DFT results

niobium arsenide [I4₁md, No. 109] / r2SCAN / shear modulus (VRH average) 94.91 GPa / modulus of elasticity (Hill average) 240.6 GPa / elastic constant C11 290.2 GPa / elastic constant C12 143.3 GPa / elastic constant C13 115.8 GPa / elastic constant C33 236.3 GPa
Y₂ScInN₄ [Pmmm, No. 47] / r²SCANh / calculated minimum direct band gap 1.705 eV
CsPbI3 [Pnma] / LDA / crystallographic density D_x 5.812 g cm⁻³ / average distance from each atom to its closest neighbor 3.253 angstrom / lattice constant a 10.17 angstrom / lattice constant b 4.691 angstrom / c lattice constant 17.26 angstrom / average distance from the I site to the atoms in its nearest-neighbour shell 3.192 angstrom; vs experiment: a = 10.45, b = 4.796, c = 17.76 Å (single crystal, 295 K, single-crystal X-ray diffraction, on the paper's own axes)
SnGePb12 [R3m] / AM05 / cell volume per atom 41 Å^3/atom
Y₄Sc₂InGaN₈ [Cm, No. 8] / CHGNet 0.3.0 (machine-learned potential) / cell volume per atom 13 Å^3/atom
Ti₂TaRh₆Pt₃ [Pmm2, No. 25] / LDA / density of states within about 0.4 eV of the Fermi energy 0.575 states/eV per atom
Cd₄HgS₅ [I4̄m2, No. 119], +3% shear strain between [100] and [001] / Stillinger-Weber (force field) / E(ε) − E(0) 2.966 meV per atom / shearing stress (τ) 1.270 GPa
h-scandium nitride / PBE / crystallographic density D_x 3.621 g cm⁻³ / average distance from each atom to its closest neighbor 2.151 angstrom / lattice constant a 3.725 angstrom / c lattice constant 4.500 angstrom / Sc-site bond length averaged over the 4 nearest neighbours 2.176 angstrom; vs experiment: ScN (Fm-3m): density 4.298 g/cm³ (X-ray)
FeCoNi₂ [P3̄m1, No. 164] / PET-OMat-S (machine-learned potential) (remark: without LO-TO splitting) / highest phonon wavenumber at q = 0 (without LO–TO splitting) 286 cm-1
CuAu-ordered Ga₂PAs / PBE / cell volume per atom 22 Å^3/atom
RbCu₄S₃ [P4/mmm, No. 123] / PBE / density of states within about 0.2 eV of the Fermi energy 0.504 states/eV per atom
barium chloride [Pnma, No. 62], on the lattice of BaBr2 / PBE / calculated band-gap energy 4.8 eV
CsLaNb2O7 [P4/mmm] / PBE / cell volume per atom 16 Å^3/atom; vs experiment: volume 15.49 Å³/atom (296 K, diffraction)
Sn₃Ge₅C₂ [Imm2, No. 44] / revPBE+D3(BJ) (remark: doubtful: it includes the strain energy of another functional's geometry) / heat of formation 0.6 eV per atom
ZrGeSi₂O₈ [Pm, No. 6] / SevenNet-0 (machine-learned potential) (remark: without LO-TO splitting) / highest phonon wavenumber at q = 0 (without LO–TO splitting) 863 cm-1
SrCaPbTiO₆ [I4̄, No. 82], -1.5% biaxial strain in the (001) plane / PBEsol / electron effective mass m* 0.42 m0
CdZn₃Se₄ [Pmm2, No. 25], +1.2% biaxial strain in the (100) plane / PBE / cell volume per atom 25 Å^3/atom
NaLiSe2 [P63/mmc] / r2SCAN / lattice constant a 4.488 angstrom / c lattice constant 10.22 angstrom / crystallographic density D_x 3.498 g cm⁻³ / average distance from each atom to its closest neighbor 2.681 angstrom
GdNiGa₂ [Cmmm, No. 65] / WC / density of states within about 0.2 eV of the Fermi energy 0.594 states/eV per atom / electron spin polarization in an energy window around E_F -4.62 % / largest local spin magnetic moment μ_spin 6.959 μ_B
MnFeCo2 [P4mm], +1% uniaxial strain along [100] / WC (remark: doubtful) / magnetic moment 0.8 μB per atom
Ga3PAsSb [Imm2], -1.2% uniaxial strain along [001] / PBEsol / E(ε) − E(0) 0.826 meV per atom / σ_uniaxial (tensile > 0) -0.870 GPa
KSnO₃ [P4mm, No. 99] / LDA (remark: doubtful: the average over energy may be far from the value at the Fermi level itself, and can even change the other way) / density of states within about 0.2 eV of the Fermi energy 0.945 states/eV per atom
delta-tungsten mononitride [P6̄m2, No. 187] / LDA / mean Fermi velocity ⟨v_F⟩ 7.214 10⁵ m/s
Cd2Sb2O7 [Fd-3m] / PBEsol / heat of formation -1.4 eV per atom
InTe, sheet, +1% uniaxial strain in its plane, at right angles to a shortest lattice vector / revPBE+SOC / electron affinity χ 4.0 eV
Pb₃Hf₂TiO₉ [Pm, No. 6] / r2SCAN / electron effective mass m* 1.33 m0
NbWMoS₆ [Cm, No. 8] / GFN1-xTB (tight binding) / density of states within about 0.2 eV of the Fermi energy 0.619 states/eV per atom
Cd₂SeTe [R3m, No. 160] / r²SCAN+rVV10+SOC / cell volume per atom 31 Å^3/atom
InGa₃O₆ [Cm, No. 8], +3% biaxial strain in the (010) plane / GFN1-xTB (tight binding) / cell volume per atom 12 Å^3/atom
ZnSiS₃ [R3c, No. 161], +2% uniaxial strain along [0001], other dimensions held / RPBE / calculated band-gap energy 0.3 eV
Sn₂PbSi [Pmm2, No. 25], +1.5% biaxial strain in the (001) plane / MACE-MPA-0 (machine-learned potential) / cell volume per atom 33 Å^3/atom
SmFeCo3B [P6/mmm] / PBE / lattice constant a 5.098 angstrom / c lattice constant 6.798 angstrom